Computed values

Formula  Symmetry  Case  Theory  Remark  Result  measured
PdPt  P4/mmm  on the lattice of NiPt  PBEsol  -  D(E) averaged from about 0.2 eV below to about 0.2 eV above EF 1.340 states/eV per atom; mean magnitude of the group velocity on the Fermi surface 4.382 10⁵ m/s  -
TiVB  Pnma  -  PBE  -  largest local magnetic moment (spin contribution) 0.000 μB  -
HgZnS2  R3m  -  LDA  -  volumetric mass density 6.350 g/cm^3; mean NN distance 2.352 Å; lattice constant a 3.916 Å; c 19.50 Å; mean S-site bond distance (CN = 4) 2.417 Å  -
CsRbSnBr2Cl4  I-4m2  applied [100]–[001] shear of +3%  PBE  doubtful: the differences between the cells may be largely numerical noise or rounding  reciprocal of the direction-averaged inverse hole effective mass 1.580 m₀  -
WMoS3Se  P3m1  under 2 GPa pressure  PBE+D3(BJ)  without LO-TO splitting  top zone-centre optical mode 448 cm-1  -
HfZr2N3  I4/mmm  +0.8% uniaxial strain along [001]  SevenNet-0 (machine-learned potential)  -  V/N 12.1 Å3/atom  -
BaAl2SnO6  P4/mmm  under 16 GPa pressure  r2SCAN+rVV10  -  theoretical lowest direct bandgap 0.264 eV  -
PbSn  P63/mmc  -  r2SCAN  -  D(E) averaged from about 0.2 eV below to about 0.2 eV above EF 0.504 states/eV per atom; mean magnitude of the group velocity on the Fermi surface 10.44 10⁵ m/s  -
ScGaAl2O6  R3  +1.5% uniaxial strain along [0001]  PW91  -  CBM effective mass 0.47 m₀  -
La2TiScO6  P4/mmm  -  PBEsol  -  V/N 12.5 Å3/atom  -
CaCu5-type YCu5  P6/mmm  -  r2SCAN  doubtful: the average over energy may be far from the value at the Fermi level itself, and can even change the other way  D(E) averaged from about 0.2 eV below to about 0.2 eV above EF 0.519 states/eV per atom  -
WMoS2Se2  P-6m2  -1% biaxial strain in the (0001) plane  r2SCAN+D3(BJ)  -  V/N 18.8 Å3/atom  -
TiY2Ge2  P4/mbm  -  PBE  -  net spin moment 0.34 μB per atom  -
Pd3Au3Al2  R-3m  in the unit cell of Pd3Au3Sn2  PBE  -  D(E) averaged from about 0.2 eV below to about 0.2 eV above EF 0.386 states/eV per atom  -
Sn2GeSe6  -  sheet  LDA  -  electron affinity χ 5.58 eV  -
MnBi2S2Te2  -  nanosheet  PW91  -  theoretical bandgap energy 0.62 eV  -
Sr2CaMn4O8  Cmmm  -  PBE+U  -  V/N 14.2 Å3/atom  -
InGa3Te2Se2  P3m1  -  LDA  -  V/N 27.6 Å3/atom  -
cubic perovskite PbSnO3  Pm-3m  -  GW (G0W0 from PBEsol)  -  theoretical lowest direct bandgap 3.192 eV  PbSnO3 (Fd-3m): band gap = 2.8 eV (powder, UV-vis diffuse reflectance)
Sr2TiPbO6  P4/mmm  -  PBEsol  -  theoretical bandgap energy 1.26 eV  -
La2Cu2ZnSn  Pc  -  vdW-DF  -  theoretical bandgap energy 0.00 eV  -
Cd2AsCl  P3m1  -3.6% biaxial strain in the (0001) plane  PBEsol+D3(BJ)  -  theoretical bandgap energy 0.00 eV  -
TaCoNiSi2  I-4m2  on the lattice of HfCoNiSi2  PBEsol  -  net spin moment 0.16 μB per atom  -
ZrWC2  P-6m2  +1% biaxial strain in the (0001) plane  revPBE  -  V/N 12.1 Å3/atom  -
GeSb2Se4  -  sheet  rev-vdW-DF2  -  lattice constant a 3.988 Å; mean NN distance 2.784 Å; vertical distance between the top and bottom atoms 10.53 Å; minimum distance from Sb to its nearest neighbors 2.796 Å; d_max from Sb to its first coordination shell 2.999 Å  -
TaTi3Si4  Pmmm  -  TPSS  doubtful: it includes the strain energy of another functional's geometry  heat of formation -0.51 eV per atom  -
TmNi2Si2  I4/mmm  -  PBE  -  net spin moment 0.28 μB per atom  -
B2 CoFe  Pm-3m  -  BLYP  -  net spin moment 2.28 μB per atom  saturation moment per atom = 2.35 μB (CsCl type (B2), atomically ordered)
Cr2As  P4/nmm  +2% biaxial strain in the (001) plane  PET-OMat-S (machine-learned potential)  -  V/N 13.9 Å3/atom  unstrained Cr2As (P4/nmm): volume = 13.64 Å³/atom (diffraction)
Ag2InSn  P4/mmm  -  PBE+SOC  -  D(E) averaged from about 0.2 eV below to about 0.2 eV above EF 0.325 states/eV per atom; mean magnitude of the group velocity on the Fermi surface 11.42 10⁵ m/s  -
Co2ZrSi2  I4/mmm  -  PBE  -  D(E) averaged from about 0.2 eV below to about 0.2 eV above EF 0.532 states/eV per atom  -
B2 MgAg  -  -  r2SCAN+rVV10  -  D(E) averaged from about 0.2 eV below to about 0.2 eV above EF 0.266 states/eV per atom; mean magnitude of the group velocity on the Fermi surface 13.29 10⁵ m/s; Hill-averaged shear modulus GH 33.81 GPa; aggregate Young's modulus Y (VRH) 88.05 GPa; C11 94.47 GPa; C12 63.98 GPa  C11 = 85.35 GPa (beta', single crystal, 200 K), C12 = 56 GPa (B2, single crystal, 298 K)